DFT results

| Crystal | Symmetry | System | Functional | Remark | Result | observed |
|---|---|---|---|---|---|---|
| Cr | Im-3m | - | DFT (r2SCAN) | - | near-Fermi-level density of states (DOS, window half-width ≈ 0.4 eV) 0.670 states/eV per atom; G_VRH 128.9 GPa; aggregate Young's modulus Y (VRH) 336.1 GPa; elastic stiffness c11 550.8 GPa; elastic stiffness c12 152.4 GPa; elastic stiffness c44 95.62 GPa | shear modulus = 115.3 GPa (bcc), Young's modulus = 279 GPa (293 K), C11 = 348 GPa (bcc), C12 = 67.8 GPa (single crystal, 300 K), C44 = 100.8 GPa (single crystal, 300 K) |
| NiPtPd8Bi2 | C2/m | at 4.5 GPa | DFT-PBEsol | - | near-Fermi-level density of states (DOS, window half-width ≈ 0.4 eV) 0.853 states/eV per atom | - |
| Mn₂CaAs₂ | P2₁/m, monoclinic | - | hybrid DFT (HSE06) | doubtful: it relaxed to a cell whose proportions differ from the given one's by over 8% | average volume per atom 22.3 Å^3/atom | - |
| gamma-FeSi₂ | - | +1% biaxial strain in the (111) plane | hybrid DFT (HSE06) | - | near-Fermi-level density of states (DOS, window half-width ≈ 0.2 eV) 0.641 states/eV per atom; Fermi-surface average of v_F 5.534 10⁵ m/s; energy relative to the unstrained structure 0.762 meV atom⁻¹; average in-plane normal stress (+ tensile, − compressive) 1.065 GPa | - |
| AlInZnS₄ | I-4, tetragonal | -3% biaxial strain in the (100) plane | hybrid DFT (HSE06) | - | calculated E_gap 3.22 eV | - |
| Au₂C | P6₃/mmc, hexagonal | - | DFT-PBEsol | - | softest optical mode frequency at q = 0 (negative if unstable) -34.73 cm⁻¹ | - |
| ordered Si₀.₅Ge₀.₅ | P6₃mc, hexagonal | +1% biaxial strain in the (10-10) plane, other dimensions held | hybrid DFT (HSE06) | - | softest optical mode frequency at q = 0 (negative if unstable) 68.80 cm⁻¹ | - |
| Al₃ZnSc₃Ge₂ | P-62m, hexagonal | - | PET-OMAD-S (machine-learned potential) | - | elastic stiffness c44 59.38 GPa; Poisson's ratio from the Hill-averaged bulk and shear moduli 0.366; longitudinal wave velocity of the polycrystalline aggregate 5.151 km s⁻¹; v_t (polycrystal) 2.366 km s⁻¹; Debye temperature derived from elastic moduli 307.1 K | - |
| SnZnO₃ | Amm2, orthorhombic | - | TASK | doubtful | directionally averaged hole effective mass (harmonic mean) 1.580 m0 | - |
| CsMgSbBr6 | P312 | at 6 GPa | BEEF-vdW | - | softest optical mode frequency at q = 0 (negative if unstable) -44.62 cm⁻¹ | - |
| ordered AlP₀.₂₅As₀.₅Sb₀.₂₅ | R3m, rhombohedral | +1% uniaxial strain along [0001] | PET-MAD-S 1.6 (machine-learned potential) | - | energy relative to the unstrained structure 0.839 meV atom⁻¹; σ_uniaxial (tensile > 0) 1.162 GPa | - |
| Ni₃CuRh₂ | Cmmm, orthorhombic | - | DFT (r2SCAN) | - | near-Fermi-level density of states (DOS, window half-width ≈ 0.2 eV) 1.071 states/eV per atom; spin polarisation in the vicinity of the Fermi level -55.35 %; maximum spin magnetic moment on a single atom 0.899 Bohr magnetons | - |